In4GaSb2As3 (space group Cm, No. 8) by r²SCAN → volumetric mass density 5.553 g/cm³, mean nearest-neighbor separation 2.621 Å, a-axis lattice constant 22.81 Å, unit-cell edge length b 4.382 Å, length of lattice vector c 6.192 Å, angle β between the conventional lattice vectors a and c 105.5 deg
Pb5S4Se (space group Immm, No. 71) by r²SCAN (remark: doubtful: it includes the strain energy of another functional's geometry) → ΔH_f -0.7 eV atom⁻¹
zinc-blende AlP (space group F-43m, No. 216) by GFN1-xTB (tight binding) → volume 22 Å^3/atom
Li5TlIn (space group R3m, No. 160), (11-20) surface, film thickness 11.4 Å by r²SCAN (remark: doubtful) → density of electronic states g(E) within roughly 0.2 eV on either side of the Fermi level 0.370 states/eV per atom
ScInGaN3 (space group P3m1, No. 156), (11-20) surface, film thickness 9.5 Å by RPBE → calculated smallest direct gap 0.196 eV
GaBSb2 (space group R3m, No. 160), (11-20) surface, film thickness 6.0 Å by WC → WF 4.0 eV
Sb2Se2Te (space group R3m, No. 160) by PBE+D2 (remark: doubtful: it includes the strain energy of another functional's geometry) → ΔH_f -0.2 eV atom⁻¹
Hf2TiSe6 (space group C2/m, No. 12), neutral Ti on the Hf site (Ti_Hf), 27-atom host supercell by optB88-vdW → density of electronic states g(E) within roughly 0.4 eV on either side of the Fermi level 0.242 states/eV per atom
schiavinatoite (BNbO4), neutral O vacancy (V_O), supercell size: 36 atoms, reference: pure elements by PBE (remark: doubtful: it includes the strain energy of another functional's geometry) → ΔE_f 5.0 eV
tiemannite (HgSe), (110) surface, film thickness 13.1 Å by PBEsol → mean nearest-neighbor separation 2.605 Å, slab thickness d between the centres of the outermost atoms 11.27 Å, shortest interatomic distance 2.594 Å
Hf2ZrTiN4Br4 (space group Fmm2), sheet, 2 layers by PBE+D3(BJ) → reciprocal of the direction-averaged inverse hole effective mass 0.367 mₑ
InGa3P3As (space group P3m1, No. 156) by HSE06+D3(BJ) → calculated largest E_g near the Fermi energy 1.616 eV, calculated energy gap between occupied and unoccupied states 1.616 eV
PdAu, (11-20) slab, ~8 Å thick ({110} of the parent cubic lattice) by RPBE → density of electronic states g(E) within roughly 0.2 eV on either side of the Fermi level 0.988 states/eV per atom
AsSbS3 (space group C2/m, No. 12) by r2SCAN+D3(BJ) → reciprocal of the direction-averaged inverse hole effective mass 0.776 mₑ, largest normal-mode wavenumber at the simulation cell's Brillouin-zone center 360.2 cm^-1
SrMg2N2 (space group P-3m1, No. 164), (11-20) surface, film thickness 3.6 Å by rSCAN → IP 3.3 eV
Ti2Cu (space group I4/mmm) by r²SCAN → ΔH_f -0.1 eV atom⁻¹ [expt.: formation enthalpy -24.6 kJ/mol (calorimetry)]
SiTiN2 (space group R-3m, No. 166), W-for-Ti substitution (W_Ti), on 1 of 7 sublattice sites by PBE → density of electronic states g(E) within roughly 0.4 eV on either side of the Fermi level 0.253 states/eV per atom
MoSTe (space group P-3m1, No. 164), two-dimensional (2D) nanosheet, thickness 1 layer by PBE+D3(BJ) → cleaving energy 0.6 J/m²
PdNiSi2 (space group P21, No. 4), (100) surface, film thickness 9.1 Å by MACE-MPA-0 (machine-learned potential) → surface energy 1.0 J/m²
w-BN (space group P63mc), (11-20) surface, 10.2 Å film by PBEsol → calculated VBM–CBM gap 4.0 eV [expt.: bulk BN (hexagonal, P63/mmc): band gap 5.95 eV (single crystal, direct, estimated from experiment)]
Mo3Te5Se, two-dimensional (2D) nanosheet by PBEsol (remark: doubtful) → CBM depth below vacuum 3.6 eV
In2Al2BAs5 (space group Cm, No. 8) by LDA → ΔH_f -0.2 eV atom⁻¹
NbMo2 (space group P-3m1, No. 164), (10-10) surface, film thickness 13.1 Å by AM05 (remark: doubtful: the cells may differ in a second way, such as a distortion that only some of them made, so their differences needn't come from the stated change) → WF 3.8 eV
Ta2NbC3 (space group P-3m1), (10-10) surface, 10.9 Å film by rev-vdW-DF2 → density of electronic states g(E) within roughly 0.2 eV on either side of the Fermi level 0.418 states/eV per atom
zircon-type HfSiO4, neutral Si vacancy (V_Si), supercell size: 36 atoms, reference: pure elements by PET-OMat-S (machine-learned potential) → ΔE_f 14.6 eV
rhombohedral GeSe, two-dimensional (2D) nanosheet, thickness 1 layer by PET-OMat-S (machine-learned potential) (remark: doubtful: it includes the strain energy of another functional's geometry) → ΔH_f -0.2 eV atom⁻¹
Ta2As3P (space group Cm, No. 8) by MACE-MPA-0+D3(BJ) (machine-learned potential) → ΔH_f -0.6 eV atom⁻¹
anti-NiAs-type NbN, (10-10) surface, film thickness 10.2 Å by PBE → WF 3.6 eV [expt.: NbN (phase not stated): work function 3.92 eV]
CaMgSi (space group Pnma, No. 62) by PET-OMAD-S (machine-learned potential) → ΔH_f -0.5 eV atom⁻¹
PbZnSe2 (space group R3m, No. 160), two-dimensional (2D) nanosheet, 2 ML by MS2 → IP 5.8 eV
Pb6S3SeTe2 (space group P2/m, No. 10), In-for-Pb substitution (In_Pb) (next to 4 S and 2 Te), on 1 of 12 sublattice sites by r²SCAN (remark: doubtful: it includes the strain energy of another functional's geometry) → substitution energy E_sub 0.6 eV
PbSi5Ge6 (space group P3m1, No. 156), Sb-for-Ge substitution (Sb_Ge) (site 2 of 6), on 1 of 18 sublattice sites by PBE (remark: doubtful) → density of electronic states g(E) within roughly 0.4 eV on either side of the Fermi level 0.213 states/eV per atom